Task: estimate the DFT (r2SCAN) result for barium manganese iron oxide (Ba3MnFe2O9) (P-3m1).
Answer: formation enthalpy -2.4 eV/atom

Q: What does DFT (r2SCAN) give for K3Ag(PO4)2 (C2/m)?
A: The formation enthalpy is -2.0 eV/atom.

Task: estimate the r2SCAN+rVV10 result for barium europium oxide (Ba2EuO3) (Cmcm).
Answer: formation enthalpy -2.9 eV/atom

Q: What does DFT (r2SCAN) give for gadolinium iridium boride (GdIr5B3) (Pm)?
A: The volume is 13 Å3/atom.

Q: What does r2SCAN+rVV10 give for cesium copper protactinium sulfide (Cs2CuPaS4) (Fddd)?
A: The total magnetic moment per atom is 0.0 μB/atom.

Task: estimate the DFT (r2SCAN) result for Zn2GeSe4 (Fd-3m).
Answer: density 5.62 g/cm³, formation energy ΔEcp relative to the most competing phases 230 meV/atom, cohesion energy 2.81 eV/atom and Fermi-level density of states 0.20 per eV per atom

Q: What does DFT (r2SCAN) give for URhPtSi2 (P4/nmm)?
A: The maximum on-site magnetic moment is 2.40 Bohr magnetons, the magnetization is 0.00 T, the magnitude of the spin polarisation P at the Fermi energy is 0.0 % and the E(lowest non-FM order) − E(FM) is -200 meV per magnetic atom.

Q: What does DFT (PBE) give for cesium thorium oxide (Cs4Th3O8) (R-3m)?
A: The density is 6.40 g/cm³, the formation energy ΔEcp relative to the most competing phases is 146 meV/atom and the cohesion energy is 5.69 eV/atom.

Task: estimate the DFT (PBE) result for V2MnGa intermetallic (F-43m).
Answer: density 7.22 g/cm³, formation energy ΔEcp relative to the most competing phases 134 meV/atom and cohesion energy 4.44 eV/atom

Q: What does r2SCAN linear response give for cesium niobium vanadium bromide (Cs2NbVBr6) (P-3m1) (transition: Néel)?
A: The Curie-Weiss temperature from linear response is -456 K.

Q: What does DFT (r2SCAN) give for TaPd2 intermetallic (Immm)?
A: The bulk modulus B is 225 GPa.

Q: What does DFT (r2SCAN) give for Be3ZrS4 (P3m1)?
A: The formation enthalpy is -1.2 eV/atom.

Q: What does DFT (r2SCAN) give for lanthanum silver bismuth antimonide (LaAgBiSb) (P4/nmm)?
A: The density is 8.61 g/cm³, the formation energy ΔEcp relative to the most competing phases is -28 meV/atom, the cohesion energy is 3.70 eV/atom and the Fermi-level density of states is 0.22 per eV per atom.

Q: What does DFT (r2SCAN) give for sodium lutetium fluoride (NaLu2F7) (C2)?
A: The total magnetic moment per atom is 0.0 μB/atom.

Q: What does DFT (PBE) give for Ni3Cr2F12 (R-3)?
A: The volume is 12 Å3/atom.

Task: estimate the r2SCAN+U result for radium titanium rhenium oxide (Ra2TiReO6) (P-3m1).
Answer: total magnetic moment per atom 0.0 μB/atom

Task: estimate the DFT (PBE) result for nickel palladium chloride (Ni2PdCl6) (P21/m).
Answer: maximum on-site magnetic moment 1.49 Bohr magnetons, magnetization 0.31 T and E(lowest non-FM order) − E(FM) 0.0 meV per magnetic atom

Q: What does hybrid DFT (HSE06) give for CaBe(CO3)2 (C2)?
A: The formation enthalpy is -2.2 eV/atom.

Q: What does DFT (PBE) give for CrN (P63/mmc)?
A: The density is 6.69 g/cm³, the formation energy ΔEcp relative to the most competing phases is 7 meV/atom, the cohesion energy is 5.21 eV/atom and the Fermi-level density of states is 0.60 per eV per atom.
As measured, CrN (NaCl type, Fm-3m) has a cohesive energy of 5.14 eV per atom. As measured, CrN (fcc, Fm-3m) has a density of 6.12 g/cm³.

Q: What does DFT (r2SCAN) give for cesium copper titanium selenide (CsCuTiSe3) (Cmc21)?
A: The density is 5.07 g/cm³ and the cohesion energy is 3.97 eV/atom.

Task: estimate the DFT (r2SCAN) result for Fe3Ni4As4 (P-43m).
Answer: total magnetic moment per atom 1.1 μB/atom

Q: What does DFT (PBE) give for α-tin(II) oxide (P4/nmm)?
A: The volume is 19 Å3/atom.
Experiment gives it a volume of 17.46 Å³/atom (diffraction).

Q: What does DFT (PBE) give for Li2ScCu2Al (Amm2) (no spin)?
A: The density is 3.64 g/cm³, the cohesion energy is 3.20 eV/atom and the Fermi-level density of states is 0.46 per eV per atom.

Q: What does DFT (r2SCAN) give for lithium magnesium titanium oxide (Li2MgTi3O8) (R-3m)?
A: The volume is 11 Å3/atom.